DFT results

K2PmDySe4 (P2/m) by HSE06 (remark: 4f levels left out) => calculated smallest valence-to-conduction band separation at the same k-point 2.64 eV
anti-Ruddlesden–Popper Ba4As2O (I4/mmm) by HSE06 => calculated smallest valence-to-conduction band separation at the same k-point 1.24 eV, calculated band-gap energy (incl. SOC) 1.16 eV
Mg$_3$Ga$_2$Br$_8$ (C2/m, #12) by HSE06 => calculated smallest valence-to-conduction band separation at the same k-point 4.07 eV, calculated band-gap energy (incl. SOC) 4.01 eV
SrLu$_2$O$_4$ (Fd-3m, #227) by HSE06 => calculated smallest valence-to-conduction band separation at the same k-point 5.18 eV, calculated band-gap energy (incl. SOC) 4.89 eV, calculated min. direct gap (incl. SOC) 5.15 eV
Rb3Pb2I2Br5 (I4/mmm) by r2SCAN+rVV10 => calculated smallest valence-to-conduction band separation at the same k-point 2.25 eV, calculated band-gap energy (incl. SOC) 1.29 eV
C$_{11}$H$_{12}$N$_2$OS (P-1, #2) by HSE06 => calculated smallest valence-to-conduction band separation at the same k-point 4.27 eV, calculated band-gap energy (incl. SOC) 4.22 eV
LiBeGaCl$_4$ (P2$_1$/m, #11) by HSE06 => calculated smallest valence-to-conduction band separation at the same k-point 5.23 eV, calculated band-gap energy (incl. SOC) 4.86 eV
Li$_2$W$_2$O$_7$ (P-1, #2) by HSE06 => calculated smallest valence-to-conduction band separation at the same k-point 5.20 eV, calculated band-gap energy (incl. SOC) 5.11 eV, calculated min. direct gap (incl. SOC) 5.17 eV; vs measured: optical gap 4.03 eV (powder, absorption onset in UV-Vis diffuse reflectance)
Na3Ti2VO6 (P-1) by r2SCAN+U => calculated smallest valence-to-conduction band separation at the same k-point 1.07 eV
C$_{23}$H$_{15}$NO (P-1, #2) by HSE06 => calculated smallest valence-to-conduction band separation at the same k-point 2.03 eV, calculated band-gap energy (incl. SOC) 1.94 eV
YMn3(BO3)4 (No. 146) by HSE06 => calculated smallest valence-to-conduction band separation at the same k-point 2.73 eV
andalusite-type Al$_2$GeO$_5$ by GW (G0W0 from r2SCAN) => calculated smallest valence-to-conduction band separation at the same k-point 7.14 eV, QP weight at the VBM 0.81, quasiparticle residue at the bottom of the conduction band 0.86, calculated band-gap energy (incl. SOC) 7.14 eV, calculated min. direct gap (incl. SOC) 7.14 eV
SrBe$_2$Si$_2$O$_7$ (Pmn2$_1$, #31) by HSE06 => calculated smallest valence-to-conduction band separation at the same k-point 7.73 eV, calculated band-gap energy (incl. SOC) 7.35 eV
CuCrHfS4 (Cm) by HSE06 => calculated smallest valence-to-conduction band separation at the same k-point 1.82 eV, calculated band-gap energy (incl. SOC) 1.60 eV
ZrTeS$_4$ (P2/m, #10) by HSE06 => calculated smallest valence-to-conduction band separation at the same k-point 1.58 eV, calculated band-gap energy (incl. SOC) 1.40 eV, calculated min. direct gap (incl. SOC) 1.49 eV
C$_3$H$_8$ClNO$_2$ (P2$_1$2$_1$2$_1$, #19) by HSE06 => calculated smallest valence-to-conduction band separation at the same k-point 6.43 eV, calculated band-gap energy (incl. SOC) 6.37 eV